DFT results

1. chromium silicon telluride (CrSiTe3) (R-3): hybrid DFT (HSE06) calculated minimum direct energy gap 1.28 eV; vs experiment: smallest direct gap = 1.2 eV